DFT results

| crystal | space group | system | measured | functional | remark | result |
|---|---|---|---|---|---|---|
| rock-salt NaF | Fm-3m | - | shear modulus 30.7 GPa, Young's modulus 77 GPa (polycrystal, 298 K), C11 97 GPa, C12 23.8 GPa (cubic, single crystal), C44 28.2 GPa (NaCl type, single crystal, 298 K) | PBEsol | - | arithmetic mean of the Voigt and Reuss shear moduli 32.03 GPa; E_Hill 79.09 GPa; c11 105.1 GPa; c12 21.97 GPa; c44 26.88 GPa |
| TiTaGe2 | R-3m | - | - | PBE | without LO-TO splitting | ω_max(Γ) 273 1/cm |
| inverse perovskite K3AuO | - | -1% biaxial strain in the (001) plane | unstrained K3AuO (Pm-3m): volume 28.78 Å³/atom (diffraction) | r2SCAN | - | V/N 28.1 Å³/atom |
| NbGeSb | P4/nmm | - | - | rev-vdW-DF2 | - | theoretical energy band gap 0.00 eV |
| CSi3 | R3m | - | - | PBEsol | - | D(E) averaged from about 0.2 eV below to about 0.2 eV above EF 0.232 states/eV per atom; mean Fermi speed 8.245 10⁵ m/s |
| rock salt SrO | Fm-3m | +1.5% biaxial strain in the (001) plane | - | LDA | - | hole eff. mass (directional harmonic avg.) 0.800 m0; E_strained − E_unstrained 4.857 meV atom⁻¹; mean in-plane normal stress in the tension-positive convention 3.212 GPa |
| AuPdIn | F-43m | - | - | PET-MAD-S 1.6 (machine-learned potential) | without LO-TO splitting | ω_max(Γ) 155 1/cm |
| half-Heusler LiZnAs | F-43m | at 4 GPa | LiZnAs (F-43m) at ambient pressure: band gap 1.51 eV | GW (G0W0 from PBE) | - | theoretical minimum direct band gap 1.784 eV |
| lonsdaleite Si | - | - | Si (Fd-3m): volume 20.02 Å³/atom (298 K, diffraction) | Tersoff (force field) | - | V/N 20.0 Å³/atom |
| GaB2N2P | P3m1 | on the lattice of AlB2N2P | - | r2SCAN0 | - | theoretical energy band gap 2.32 eV |
| CaF2 | Fm-3m | at 4 GPa | CaF2 (Fm-3m) at ambient pressure: volume 13.59 Å³/atom (diffraction) | PBEsol | - | V/N 12.7 Å³/atom |
| MgCdS2 | R3m | - | - | PET-OMAD-S (machine-learned potential) | - | bulk modulus B0 58 GPa |
| orthorhombic Ca2Si | - | - | - | PBEsol | without LO-TO splitting | ω_max(Γ) 264 1/cm |
| cubic CsGeBr3 | Pm-3m | - | - | PBEsol | - | me* 0.07 m0 |
| CaSn | Cmcm | - | a = 4.81, b = 11.54, c = 4.35 Å (base-centered orthorhombic Cmcm, single crystal, single-crystal X-ray diffraction, on the paper's own axes) | PBEsol | - | density 4.493 g cm⁻³; mean NN distance 3.062 Å; a-axis length 4.738 Å; b lattice parameter 11.45 Å; c lattice constant 4.327 Å; average distance from the Sn site to its 2 nearest neighbors 2.912 Å |
| Si2As2O | Cmc2_1 | - | - | PBEsol | - | me* 0.37 m0 |
| β-cristobalite SiO2 | I-42d | -3% biaxial strain in the (110) plane | unstrained SiO2 (P3221): volume 12.54 Å³/atom (diffraction) | non-SCC DFTB (tight binding) | - | V/N 13.3 Å³/atom |
| BaRh2 | Fd-3m | - | - | PET-OMat-S (machine-learned potential) | - | E_f -0.05 eV atom⁻¹ |
| B1 LiBr | - | at 5 GPa | LiBr (Fm-3m) at ambient pressure: density 3464 kg/m³ (298 K); LiBr (NaCl structure, Fm-3m) at ambient pressure: a = 5.501 Å (299 K) | PBEsol | - | a-axis length 5.181 Å; density 4.147 g cm⁻³; mean NN distance 2.591 Å; shortest Li nearest-neighbour distance 2.591 Å; maximum first-shell bond length around lithium 2.591 Å; dilatation ΔV/V -12.16 % |
| rock salt ScSb | Fm-3m | -1% biaxial strain in the (110) plane | - | LDA | - | D(E) averaged from about 0.2 eV below to about 0.2 eV above EF 0.185 states/eV per atom; mean Fermi speed 6.854 10⁵ m/s |
| LiIn | Pm-3m | - | - | PBEsol | - | D(E) averaged from about 0.2 eV below to about 0.2 eV above EF 0.294 states/eV per atom; isotropically averaged Drude plasma energy 8.019 eV; ρ × λ (directional average) 9.783 10⁻¹⁶ Ω m² |
| CO2-V | - | - | - | PBEsol | - | E_f -1.04 eV atom⁻¹ |
| diamond (C) | - | +0.8% biaxial strain in the (001) plane | unstrained C (diamond, Fd-3m): smallest direct gap 7.3 eV (298 K) | PBE0 | - | theoretical minimum direct band gap 7.533 eV |
| LiAlSi | F-43m | at 2.5 GPa | - | r2SCAN | - | theoretical energy band gap 0.25 eV |
| rock salt PbS | - | - | volume 26.15 Å³/atom (diffraction) | LAK | - | V/N 28.4 Å³/atom |
| MgCaO2 | R-3m | - | - | PBEsol | - | density 3.504 g cm⁻³; mean NN distance 2.219 Å; a-axis length 3.184 Å; c lattice constant 15.61 Å; average distance from the Ca site to its 6 nearest neighbors 2.323 Å |
| CaCd | R-3m | - | - | PBEsol | - | a-axis length 5.336 Å; c lattice constant 6.520 Å; density 4.726 g cm⁻³; mean NN distance 3.260 Å; avg. distance from Cd to its 8 NNs 3.265 Å |
| Ag2HgI4 | P-42m | - | - | LDA | - | E_f -0.64 eV atom⁻¹ |
| zinc-blende ZnSe | F-43m | +1% uniaxial strain along [111] | unstrained ZnSe (F-43m): volume 22.76 Å³/atom (diffraction) | PBE | - | V/N 24.4 Å³/atom |
| W5Ti3 | R32 | - | - | PBEsol | - | D(E) averaged from about 0.2 eV below to about 0.2 eV above EF 1.096 states/eV per atom; arithmetic mean of the Voigt and Reuss shear moduli 48.03 GPa; E_Hill 134.8 GPa; c11 291.2 GPa; c12 199.5 GPa; c13 207.4 GPa |
| Pt3In | Pm-3m | on the lattice of Ag3In | - | PET-OMAD-S (machine-learned potential) | - | bulk modulus B0 115 GPa |
| rutile GeO2 | P42/mnm | - | volume 9.26 Å³/atom (diffraction) | PBEsol | - | V/N 9.4 Å³/atom |